Computed values

Compound	Space group	System	Theory	Remark	Result	experiment
InGaPSb	#25	+1% biaxial strain in the (100) plane	PET-OMat-S (machine-learned potential)	-	average lattice thermal conductivity at 300 K 12.78 W/m-K; directionally averaged lattice thermal conductivity at 300 K without isotope scattering 12.94 W/m-K	-
NaSbSe₂	#166	-	PBEsol	doubtful	average lattice thermal conductivity at 300 K 1.510 W/m-K; lattice thermal conductivity perpendicular to the c axis at 300 K 1.724 W/m-K	-
rhombohedral LaAlO₃	#167	-1.2% uniaxial strain along [1-100]	PET-OMat-S (machine-learned potential)	-	average lattice thermal conductivity at 300 K 7.608 W/m-K; directionally averaged lattice thermal conductivity at 300 K without isotope scattering 7.614 W/m-K	unstrained LaAlO3 (R-3c): thermal conductivity = 0.32 W/(cm K) (single crystal, substrate at superconducting YBCO bolometer operating temperature)
InAlN₂	#156	+1.6% uniaxial strain along [1-100]	PET-MAD-S 1.6 (machine-learned potential)	-	average lattice thermal conductivity at 300 K 87.75 W/m-K; lattice thermal conductivity perpendicular to the c axis at 300 K 94.77 W/m-K; c-axis lattice thermal conductivity at 300 K 73.71 W/m-K; directionally averaged lattice thermal conductivity at 300 K without isotope scattering 88.79 W/m-K	-
SnGe₅N₈	#216	+0.8% biaxial strain in the (001) plane	PET-MAD-S 1.6 (machine-learned potential)	-	average lattice thermal conductivity at 300 K 27.36 W/m-K; lattice thermal conductivity perpendicular to the c axis at 300 K 26.80 W/m-K; c-axis lattice thermal conductivity at 300 K 28.46 W/m-K; directionally averaged lattice thermal conductivity at 300 K without isotope scattering 28.68 W/m-K	-
Zr₃HfO₈	#121	-	PBEsol	doubtful: two programs disagree under PBEsol	average lattice thermal conductivity at 300 K 3.753 W/m-K; directionally averaged lattice thermal conductivity at 300 K without isotope scattering 3.759 W/m-K	-
CaTe	#216	-	r2SCAN	-	average lattice thermal conductivity at 300 K 3.846 W/m-K; directionally averaged lattice thermal conductivity at 300 K without isotope scattering 3.916 W/m-K	-
wurtzite ZnTe	P63mc	+1.12% shear strain between [0001] and [1-100]	r2SCAN	-	average lattice thermal conductivity at 300 K 15.26 W/m-K; lattice thermal conductivity perpendicular to the c axis at 300 K 15.52 W/m-K; c-axis lattice thermal conductivity at 300 K 14.75 W/m-K; directionally averaged lattice thermal conductivity at 300 K without isotope scattering 15.81 W/m-K	unstrained ZnTe (F-43m): thermal conductivity = 18 W/(m K) (300 K); unstrained ZnTe (cubic, F-43m): thermal conductivity = 0.18 W/(cm K), or 18 W/(m K) (300 K)
HfTiSi₂O₈	#21	-	PET-MAD-S 1.6+D3(BJ) (machine-learned potential)	-	average lattice thermal conductivity at 300 K 4.098 W/m-K; directionally averaged lattice thermal conductivity at 300 K without isotope scattering 4.104 W/m-K	-
zinc blende SiGe	#216	+3.6% biaxial strain in the (111) plane	PET-OMAD-S (machine-learned potential)	-	average lattice thermal conductivity at 300 K 75.27 W/m-K; lattice thermal conductivity perpendicular to the c axis at 300 K 72.12 W/m-K; c-axis lattice thermal conductivity at 300 K 81.58 W/m-K; directionally averaged lattice thermal conductivity at 300 K without isotope scattering 100.7 W/m-K	-
Al5As3Sb2	Imm2	+1% biaxial strain in the (001) plane	PET-MAD-S 1.6 (machine-learned potential)	-	average lattice thermal conductivity at 300 K 31.27 W/m-K; directionally averaged lattice thermal conductivity at 300 K without isotope scattering 31.73 W/m-K	-
antifluorite Na₂Se	-	-	PBEsol	-	average lattice thermal conductivity at 300 K 4.272 W/m-K; directionally averaged lattice thermal conductivity at 300 K without isotope scattering 4.318 W/m-K	-
baddeleyite-type HfO₂	-	-2% biaxial strain in the (010) plane	PET-OMat-S (machine-learned potential)	-	average lattice thermal conductivity at 300 K 12.51 W/m-K; directionally averaged lattice thermal conductivity at 300 K without isotope scattering 12.56 W/m-K	unstrained HfO2 (monoclinic, P21/c): thermal conductivity = 1.14 W/(m K)
Si₂SeS₃	#5	-	r2SCAN	-	average lattice thermal conductivity at 300 K 10.54 W/m-K; directionally averaged lattice thermal conductivity at 300 K without isotope scattering 10.88 W/m-K	-
Cd₂TeSe	#115	-	r2SCAN	-	average lattice thermal conductivity at 300 K 4.799 W/m-K; lattice thermal conductivity perpendicular to the c axis at 300 K 4.868 W/m-K; c-axis lattice thermal conductivity at 300 K 4.662 W/m-K; directionally averaged lattice thermal conductivity at 300 K without isotope scattering 4.867 W/m-K	-
cassiterite (SnO₂)	-	+1.2% biaxial strain in the (110) plane	PET-OMat-S (machine-learned potential)	-	average lattice thermal conductivity at 300 K 30.48 W/m-K; lattice thermal conductivity perpendicular to the c axis at 300 K 25.47 W/m-K; c-axis lattice thermal conductivity at 300 K 40.51 W/m-K; directionally averaged lattice thermal conductivity at 300 K without isotope scattering 31.88 W/m-K	unstrained SnO2 (P42/mnm): thermal conductivity = 0.295 W/(cm K), or 29.5 W/(m K) (ceramic, 314.6 K, 98 wt% SnO2, bulk density 6.62 g/cm3), thermal conductivity = 98 W/(m K) (along c, 300 K); unstrained SnO2 (rutile, P42/mnm): thermal conductivity = 55 W/(m K) (in the basal plane)
4H-ZnS	P63mc	-2.4% uniaxial strain along [11-20]	PET-OMat-S (machine-learned potential)	-	average lattice thermal conductivity at 300 K 27.54 W/m-K; lattice thermal conductivity perpendicular to the c axis at 300 K 28.56 W/m-K; c-axis lattice thermal conductivity at 300 K 25.48 W/m-K; directionally averaged lattice thermal conductivity at 300 K without isotope scattering 29.84 W/m-K	unstrained ZnS (phase not stated): thermal conductivity = 27.2 W/(m K) (293 K), thermal conductivity = 27 W/(m K) (polycrystal, CVD, multispectral grade); unstrained ZnS (wurtzite, P63mc): thermal conductivity = 27 W/(m K) (in the basal plane)
AlSiCN	P3m1	-3% biaxial strain in the (11-20) plane	PET-OMAD-S+D3(BJ) (machine-learned potential)	-	average lattice thermal conductivity at 300 K 347.1 W/m-K; lattice thermal conductivity perpendicular to the c axis at 300 K 386.3 W/m-K; c-axis lattice thermal conductivity at 300 K 268.8 W/m-K; directionally averaged lattice thermal conductivity at 300 K without isotope scattering 361.1 W/m-K	-
ScInAlN₃	#156	at 2 GPa	PET-OMAD-S (machine-learned potential)	-	average lattice thermal conductivity at 300 K 9.777 W/m-K; lattice thermal conductivity perpendicular to the c axis at 300 K 10.10 W/m-K; c-axis lattice thermal conductivity at 300 K 9.129 W/m-K; directionally averaged lattice thermal conductivity at 300 K without isotope scattering 9.785 W/m-K	-
CdO	#87	-	PET-OMAD-S (machine-learned potential)	-	average lattice thermal conductivity at 300 K 3.058 W/m-K; lattice thermal conductivity perpendicular to the c axis at 300 K 2.749 W/m-K; c-axis lattice thermal conductivity at 300 K 3.677 W/m-K; directionally averaged lattice thermal conductivity at 300 K without isotope scattering 3.094 W/m-K	-
MgZnO₂	#141	-1.6% uniaxial strain along [001]	r2SCAN	-	average lattice thermal conductivity at 300 K 18.10 W/m-K; lattice thermal conductivity perpendicular to the c axis at 300 K 18.02 W/m-K; c-axis lattice thermal conductivity at 300 K 18.25 W/m-K; directionally averaged lattice thermal conductivity at 300 K without isotope scattering 18.36 W/m-K	-
ZnAl₂Te₄	#82	-	r2SCAN	-	average lattice thermal conductivity at 300 K 6.459 W/m-K; lattice thermal conductivity perpendicular to the c axis at 300 K 6.225 W/m-K; c-axis lattice thermal conductivity at 300 K 6.928 W/m-K; directionally averaged lattice thermal conductivity at 300 K without isotope scattering 6.677 W/m-K	-
MgZn2S3	I-4m2	at 3 GPa	r2SCAN	-	average lattice thermal conductivity at 300 K 17.32 W/m-K; lattice thermal conductivity perpendicular to the c axis at 300 K 18.80 W/m-K; directionally averaged lattice thermal conductivity at 300 K without isotope scattering 18.07 W/m-K	-
Mg₆Te₅S	#157	-	r2SCAN	-	average lattice thermal conductivity at 300 K 7.981 W/m-K; lattice thermal conductivity perpendicular to the c axis at 300 K 7.755 W/m-K; c-axis lattice thermal conductivity at 300 K 8.433 W/m-K; directionally averaged lattice thermal conductivity at 300 K without isotope scattering 8.290 W/m-K	-